Hf1 N2 Zr1 in Pmma
functional: DFT (PBEsol)
mean atomic volume: 11.6 Å³/atom

Al1 O3 Y1 in R-3c, ε_biax = +1.5% in the (0001) plane
functional: r2SCAN meta-GGA
elastic strain energy: 6.891 meV atom⁻¹
average of the two in-plane principal stresses (tension taken as positive): 7.475 GPa

LaYAl2O6 in R32, -1.6% uniaxial strain along [0001]
functional: MACE-MPA-0+D3(BJ) (machine-learned potential)
elastic strain energy: 3.036 meV atom⁻¹
uniaxial stress (tension positive): -5.812 GPa

As4 Ga5 Sb1 in R3m
functional: DFT (PBE)
density: 5.111 g/cc
avg. NN distance r_NN: 2.505 angstrom
unit-cell parameter a: 4.136 angstrom
cell parameter along the c axis: 50.67 angstrom
average distance from the Sb site to its 4 nearest neighbors: 2.621 angstrom

hexagonal Ni2In, under 6 GPa
functional: DFT (PBE)
mean atomic volume: 13.6 Å³/atom
measured: Ni2In (P63/mmc) at ambient pressure: volume = 13.56 Å³/atom (diffraction)

VCr3B3C in Amm2, -0.8% biaxial strain in the (001) plane
functional: MACE-MPA-0 (machine-learned potential)
mean atomic volume: 8.1 Å³/atom

Mo1 O6 W1 in P4/mmm
functional: WC
remark: doubtful: it includes the strain energy of another functional's geometry
E_f: -2.02 eV/atom

La1 O6 Sr2 Ti1 in Fm-3m
functional: revPBE
theoretical bandgap: 0.00 eV

Bi2 Fe1 O6 Ru1 in C2/m
functional: MACE-MPA-0 (machine-learned potential)
mean atomic volume: 13.1 Å³/atom

Li1 Nb1 O3 in R-3c, under 12 GPa
functional: HSE06@PBE
theoretical smallest direct gap: 4.753 eV
measured: Li1 Nb1 O3 (R3c) at ambient pressure: smallest direct gap = 4.3 eV (single crystal, 298 K, direct transition)

Co1 Fe2 Pd1 in R3m
functional: DFT (PBE)
density of states within about 0.2 eV of the Fermi energy: 0.920 states/eV per atom
average v_F: 2.769 10⁵ m/s
spin polarization near the Fermi level: -65.39 %
highest spin moment of any atom: 2.823 Bohr magnetons

PbHgTe2 in R-3m, at 4 GPa
functional: LAK
density of states within about 0.2 eV of the Fermi energy: 0.316 states/eV per atom
average v_F: 7.066 10⁵ m/s

As2 Ga1 In1 in P-4m2, cell parameters taken from InGaP2
functional: SevenNet-l3i5+D3(BJ) (machine-learned potential)
lowest zone-center optical phonon frequency (negative if imaginary): 34.43 1/cm

Al3 C5 Nb3 in P6_3/mmc
functional: DFT (PBEsol)
mean atomic volume: 11.1 Å³/atom

Al1 As4 Ga2 In1 in P-4m2, ε_[100] = -2.4%, uniaxial
functional: GW (G0W0@PBE)
theoretical bandgap: 1.05 eV

Ti4In2CO in P-3m1
functional: MACE-MPA-0 (machine-learned potential)
mean atomic volume: 14.9 Å³/atom

Bi1 Cu1 O1 Te1 in P4/nmm, ε_biax = -1% in the (100) plane
functional: DFT (PBEsol)
mean atomic volume: 18.8 Å³/atom

O6 Pb2 Sn1 Ti1 in P4/mmm
functional: DFT (PBEsol)
hole conductivity effective mass (directional harmonic mean): 0.469 m_0

Ag2 Ba1 Te4 Zr1 in Cmm2, uniaxial [010] strain of +1%, laterally clamped
functional: DFT (PBE)
conduction-band effective mass: 0.52 m_0

Al1 As2 In2 P1 in I-4m2
functional: PET-MAD-S 1.6 (machine-learned potential)
bulk elastic modulus: 64 GPa

θ-Al2O3, ε_biax = -2% in the (001) plane
functional: revPBE+D3(BJ)
mean atomic volume: 9.0 Å³/atom
measured: unstrained Al2O3 (C2/m): volume = 9.37 Å³/atom (diffraction)

HfSiC2 in P63mc, -1.5% uniaxial strain along [11-20]
functional: CHGNet 0.3.0 (machine-learned potential)
elastic strain energy: 1.647 meV atom⁻¹
uniaxial stress (tension positive): -3.061 GPa

As1 Fe1 Os1 Sb3 in Pm, ε_[010] = -1.5%, uniaxial
functional: SevenNet-l3i5 (machine-learned potential)
mean atomic volume: 19.5 Å³/atom

Cd1 Hg3 Te4 in P-43m
functional: r2SCAN meta-GGA
longitudinal sound velocity v_l (polycrystalline): 2.839 km/s
S-wave velocity of the polycrystalline material: 1.369 km/s
Debye temperature from elastic constants: 139.3 K

Br1 Cs1 I5 Rb1 Sn1 in Imm2
functional: LAK
conduction-band effective mass: 0.27 m_0

A-type Y2O3 in P-3m1
functional: SevenNet-l3i5 (machine-learned potential)
mean atomic volume: 13.9 Å³/atom
measured: Y2O3 (Ia-3): volume = 14.91 Å³/atom (diffraction)

In1 K1 Te2 in I4/mcm, ε_biax = +4.5% in the (110) plane
functional: GLLB-SC
hole conductivity effective mass (directional harmonic mean): 0.782 m_0

K5SeCl3 in P-62m
functional: DFT-LDA
conduction-band effective mass: 0.45 m_0

Mg1 O2 Zn1 in Pmn2_1, ε_[010] = -3%, uniaxial
functional: MACE-MPA-0 (machine-learned potential)
remark: without LO-TO splitting
highest optical phonon frequency at Γ: 523 1/cm

Co3 Mn1 Pb1 Si3 in R3
functional: r2SCAN meta-GGA
net magnetization: 0.30 μB per atom

Au1 Cl6 K2 Y1 in Fm-3m
functional: DFT (PBEsol)
conduction-band effective mass: 0.37 m_0

C5 Ge1 Si5 Sn1 in Cm
functional: r2SCAN meta-GGA
remark: doubtful: it includes the strain energy of another functional's geometry
E_f: 0.22 eV/atom